{"compound": "rhombohedral NaLiBi₂O₆", "space_group": "R3, No. 146", "method": "MACE-MPA-0 (machine-learned potential)", "G_VRH [GPa]": 49.55, "Hill-averaged Young's modulus [GPa]": 125.0, "elastic stiffness c11 [GPa]": 149.1, "elastic stiffness c12 [GPa]": 53.06, "elastic stiffness c13 [GPa]": 58.70, "elastic stiffness c33 [GPa]": 146.2}
{"compound": "hexagonal GaN", "space_group": "P6̄m2, No. 187", "method": "r2SCAN+rVV10", "G_VRH [GPa]": 48.99, "Hill-averaged Young's modulus [GPa]": 126.6, "elastic stiffness c11 [GPa]": 436.0, "elastic stiffness c12 [GPa]": 246.4, "elastic stiffness c13 [GPa]": 24.92, "expt.": "GaN (P63mc): shear modulus = 123 GPa (isotropic average of measured elastic constants), Young's modulus = 308 GPa (single crystal)"}
{"compound": "rhombohedral In₅As₂Sb₃", "space_group": "R3m, No. 160", "method": "PET-OMAD-S (machine-learned potential)", "G_VRH [GPa]": 20.90, "Hill-averaged Young's modulus [GPa]": 54.44, "elastic stiffness c11 [GPa]": 77.72, "elastic stiffness c12 [GPa]": 30.77, "elastic stiffness c13 [GPa]": 28.48, "elastic stiffness c33 [GPa]": 81.82}
{"compound": "rhombohedral CaPdBr₆", "space_group": "R3̄, No. 148", "method": "RPBE", "G_VRH [GPa]": 8.02, "Hill-averaged Young's modulus [GPa]": 21.30, "elastic stiffness c11 [GPa]": 28.57, "elastic stiffness c12 [GPa]": 10.95, "elastic stiffness c13 [GPa]": 19.38}
{"compound": "tetragonal Ca₂TiMnO₆", "space_group": "P4/mmm, No. 123", "method": "PET-OMat-S (machine-learned potential)", "remark": "not the ground state", "G_VRH [GPa]": 99.25, "Hill-averaged Young's modulus [GPa]": 245.8, "elastic stiffness c11 [GPa]": 298.7, "elastic stiffness c12 [GPa]": 81.39, "elastic stiffness c13 [GPa]": 83.37, "elastic stiffness c33 [GPa]": 314.9}
{"compound": "cubic ZrPtSi", "space_group": "F4̄3m, No. 216", "system": "on the lattice of TiPtSi", "method": "PET-OMat-S+D3(BJ) (machine-learned potential)", "G_VRH [GPa]": 83.35, "Hill-averaged Young's modulus [GPa]": 226.0, "elastic stiffness c11 [GPa]": 361.4, "elastic stiffness c12 [GPa]": 211.6, "elastic stiffness c44 [GPa]": 89.50, "Poisson's ratio from the Hill-averaged bulk and shear moduli": 0.356}
{"compound": "hexagonal TmLa", "space_group": "P6̄m2, No. 187", "method": "MACE-MPA-0 (machine-learned potential)", "G_VRH [GPa]": 15.04, "Hill-averaged Young's modulus [GPa]": 39.41, "elastic stiffness c11 [GPa]": 51.23, "elastic stiffness c12 [GPa]": 26.06, "elastic stiffness c13 [GPa]": 22.15, "elastic stiffness c33 [GPa]": 70.34}
{"compound": "Ga2CS", "space_group": "R3m", "method": "PET-OMat-S (machine-learned potential)", "G_VRH [GPa]": 52.75, "Hill-averaged Young's modulus [GPa]": 130.0, "elastic stiffness c11 [GPa]": 196.2, "elastic stiffness c12 [GPa]": 52.21, "elastic stiffness c13 [GPa]": 29.36, "elastic stiffness c33 [GPa]": 131.9}